Q: What does r²SCAN+D3(BJ) give for Gd2In2Se5S (Cm)?
A: The magnetic moment per atom is 1.40 Bohr magnetons per atom.

Q: What does hybrid DFT (HSE06) give for Tb2O2S (P-3m1)?
A: The magnetic moment per atom is 2.40 Bohr magnetons per atom.

Q: What does MS0 give for CoAg2SnTe4 (I-42m) (remark: not the ground state)?
A: The magnetic moment per atom is 0.36 Bohr magnetons per atom.

Task: estimate the DFT-PBEsol result for KLa2FeO6 (R-3).
Answer: magnetic moment per atom 0.30 Bohr magnetons per atom

Q: What does DFT (r2SCAN) give for NiRu3Co4 (C222)?
A: The magnetic moment per atom is 1.23 Bohr magnetons per atom.

Task: estimate the DFT (r2SCAN) result for cubic Laves phase YbCo2 (+3% biaxial strain in the (001) plane, other dimensions held).
Answer: magnetic moment per atom 1.01 Bohr magnetons per atom

Q: What does WC give for Mn2FeAl (P4/mmm) (on the lattice of Mn2FeGa)?
A: The magnetic moment per atom is 1.40 Bohr magnetons per atom.

Task: estimate the DFT (r2SCAN) result for LaPdMnGe2 (I-4m2) (+2% biaxial strain in the (110) plane, other dimensions held).
Answer: magnetic moment per atom 0.84 Bohr magnetons per atom

Q: What does r²SCAN+rVV10 give for CrS (P6_3/mmc) (remark: not the ground state)?
A: The magnetic moment per atom is 1.98 Bohr magnetons per atom.

In experiments on unstrained Mn2CoAl (F-43m), the saturation moment per atom is 0.4825 μB (polycrystal, spontaneous magnetisation from isotherms at 2 K up to 10 T).
Task: estimate the WC result for Mn2CoAl (F-43m) (+1% uniaxial strain along [001]).
Answer: magnetic moment per atom 1.87 Bohr magnetons per atom

Task: estimate the hybrid DFT (HSE06) result for Sc3TiCu4 (P4/mmm).
Answer: magnetic moment per atom 0.22 Bohr magnetons per atom

Task: estimate the PBEsol+SOC result for CrAu5 (Cmmm).
Answer: magnetic moment per atom 0.00 Bohr magnetons per atom

Q: What does hybrid DFT (HSE06) give for Eu2Ag6AlGa3 (P-6m2)?
A: The magnetic moment per atom is 1.22 Bohr magnetons per atom.

Task: estimate the DFT-PBEsol result for Er2SbO2 (I4/mmm) (on the lattice of La2SbO2).
Answer: magnetic moment per atom 1.13 Bohr magnetons per atom

Q: What does PBEsol+SOC give for V2Co3 (I4/mmm)?
A: The magnetic moment per atom is 0.37 Bohr magnetons per atom.

Task: estimate the DFT (LDA) result for LuCoPO (P4/nmm) (-1.5% biaxial strain in the (001) plane).
Answer: magnetic moment per atom 0.10 Bohr magnetons per atom

Q: What does DFT (r2SCAN) give for Pt7Ni (Fm-3m) (+2% biaxial strain in the (001) plane) (remark: doubtful)?
A: The magnetic moment per atom is 0.42 Bohr magnetons per atom.

Task: estimate the DFT (r2SCAN) result for VCrB4 (Pmmm).
Answer: magnetic moment per atom 0.28 Bohr magnetons per atom

Q: What does rev-vdW-DF2 give for VMoSSe3 (P3m1) (on the lattice of TaMoSSe3)?
A: The magnetic moment per atom is 0.15 Bohr magnetons per atom.

Q: What does PBEsol+SOC give for Ta3Ti2CN4 (P-6m2)?
A: The magnetic moment per atom is 0.06 Bohr magnetons per atom.

Q: What does vdW-DF give for YMnPb (P6_3/mmc) (on the lattice of ScMnPb)?
A: The magnetic moment per atom is 0.96 Bohr magnetons per atom.

Q: What does hybrid DFT (HSE06) give for trilayer nickelate La4Ni3O8?
A: The magnetic moment per atom is 0.13 Bohr magnetons per atom.

Task: estimate the hybrid DFT (HSE06) result for EuMn2P2 (P-3m1).
Answer: magnetic moment per atom 3.39 Bohr magnetons per atom

Task: estimate the WC result for MnNi5Sn2N2 (I4/mmm).
Answer: magnetic moment per atom 0.27 Bohr magnetons per atom